DFT results

## GeSi2C2Sn (P3m1)
LDA results
N(E) within ~0.2 eV of E_F: 0.139 states/eV per atom
G_H: 61.76 GPa
E_Hill: 159.1 GPa
single-crystal elastic constant C11: 203.1 GPa
single-crystal elastic constant C12: 67.94 GPa
single-crystal elastic constant C13: 77.34 GPa

## ZrMoP2 (11-20) (P-6m2, hexagonal), 4.9 Å film
PBEsol results
workfunction: 4.1 eV

## CaSO4 (F-43m), (110) surface, 6.0 Å film
HSE06@PBE results
electron affinity χ: 1.9 eV

## TaW2MoP4 (Pmm2, orthorhombic), Nb on the W site (Nb_{W}) (site 2 of 2), 12.5% Nb
PBE results
N(E) within ~0.4 eV of E_F: 0.422 states/eV per atom

## wurtzite aluminum phosphide (P63mc, hexagonal), Sn on the Al site (Sn_{Al}), 1 in 18
LDA results
remark: doubtful: it includes the strain energy of another functional's geometry
ΔE_sub: 1.9 eV

## SnHfO3 (R-3, rhombohedral)
r2SCAN+rVV10 results
heat of formation: -2.8 eV per atom

## Si2GeSn (P-4m2, tetragonal), Sb on the Sn site (Sb_{Sn}), under +0.75% of biaxial strain in the (001) plane, 1 in 8
PBE results
lattice parameter along the a axis: 4.156 Å
cell parameter along the c axis: 5.827 Å
average nearest-neighbor distance at the 4-coordinate dopant site: 2.634 Å
per-atom volume change ΔV/V_0: 0.089 %

## Al4AsSb3 (Amm2)
PET-OMAD-S (machine-learned potential) results
mean atomic volume: 27 Å³ per atom

## HfNiSi (F-43m)
PBEsol results
softest optical mode frequency at q = 0 (negative if unstable): 247.5 1/cm

## AlB3N2P2 (Cm, monoclinic)
PBE+D3(BJ) results
average spacing between adjacent layers: 6.053 Å

## RbBSe3 (P21/c, monoclinic)
LDA results
hole effective mass (harmonic mean over directions): 0.923 m_0

## Ga3Al3As3Bi2Sb (010) (Cm, monoclinic), 19.2 Å film
LAK results
ionization potential: 4.3 eV

## B2 TiCo (Pm-3m, cubic)
PBEsol results
remark: doubtful: it includes the strain energy of another functional's geometry
heat of formation: -0.4 eV per atom
experimental value: formation enthalpy = -82.6 kJ/mol (298 K, direct synthesis calorimetry)

## MoGeSi (100) (Cmmm, orthorhombic), 9.3 Å film
PBE results
γ_surf: 1.8 J/m2

## GeSi4 (100) (C2/m, monoclinic), 11.3 Å film, hydrogen-capped
HSE06@PBE results
electron affinity χ: 3.4 eV

## Zn3O2S (Imm2), (100) surface, 7.0 Å film
PBE results
electron affinity χ: 4.3 eV